DFT results

TaSi2, (0001) film, about 9 Å thick
functional: optB86b-vdW
work function φ: 4.4 eV

iron cobalt oxide (FeCoO4) [#10], 2D form, 1 layer
functional: r2SCAN+rVV10
work function φ: 7.7 eV

clinocervantite (O2Sb), (001)-oriented surface, 9.1 Å film
functional: WC
work function φ: 5.2 eV

(010) intermetallic MgAl5 surface [#12], 7.3 Å film
functional: r2SCAN
work function φ: 3.9 eV

titanium molybdenum silicide (TiMoSi4) [#22], (110)-oriented surface, 6.1 Å film
functional: PBE
work function φ: 4.3 eV

(001) B20 NiSi surface, 4.5 Å film
functional: LDA
work function φ: 4.9 eV
expt.: NiSi (Pnma): work function = 4.84 eV

Rh, (111)-oriented film, about 11 Å thick, with Au for the outermost Rh
functional: r2SCAN
work function φ: 5.1 eV

tungsten molybdenum telluride (WMoTe4) [#31], 2D form, 2 layers
functional: PBE+D3(BJ)
remark: doubtful: the result may have an error that comes from the set-up or the analysis
work function φ: 4.4 eV

TaAl3, (100) film, about 8 Å thick, with In for the outermost Al
functional: r2SCAN
work function φ: 4.3 eV

(010) intermetallic TiMo surface [#65], 6.9 Å film
functional: WC
work function φ: 4.7 eV

TaNbC2 [P-6m2], (11-20) surface, 7.8 Å film
functional: PBE
work function φ: 4.2 eV

intermetallic Fe2Co, (010)-oriented film, about 8 Å thick ({110} on the underlying cubic axes)
functional: PBEsol
work function φ: 5.0 eV

(11-20) θ-NTa surface, 4.4 Å film
functional: LDA
work function φ: 4.4 eV
expt.: NTa (phase not stated): work function = 4.3 eV (film, approximate, gate metal)

hafnium iridium silicide (HfIrSi2) [#31], (100)-oriented surface, 4.0 Å film
functional: PBE
work function φ: 4.5 eV

(001) B31 GeRh surface, 13.0 Å film
functional: r2SCAN
work function φ: 4.6 eV

titanium vanadium silicide (TiVSi4) [#38], (010)-oriented surface, 3.5 Å film
functional: r2SCAN
work function φ: 4.6 eV

lutetium vanadium sulfide (LuVS6) [#6], 2D form, 1 layer
functional: vdW-DF-C09
remark: doubtful
work function φ: 4.8 eV

(11-20) CGePbSi surface [#160], 5.7 Å film
functional: PBE
work function φ: 4.5 eV

(001) GeO2 surface [#141], 4.6 Å film
functional: PBE+D3
work function φ: 6.8 eV
expt.: GeO2 (rutile, P42/mnm): work function = 5.5 eV

1T-S2Ta, 2D form, 4 layers
functional: r2SCAN+D3(BJ)
work function φ: 5.1 eV
expt.: S2Ta (P-3m1): work function = 5.2 eV

(010) GeSi5W3 surface [#42], 20.5 Å film
functional: optB86b-vdW
work function φ: 4.5 eV

L12 Ni3Fe [Pm-3m], (111) surface, 4.0 Å film
functional: LDA
work function φ: 5.4 eV

(001) Ta surface [#229], 6.6 Å film
functional: PBEsol
work function φ: 3.9 eV
expt.: work function = 4.15 eV (single crystal, (001) face)

Br2N2NbSc [#25], 2D form, 2 layers
functional: LDA
remark: doubtful
work function φ: 7.1 eV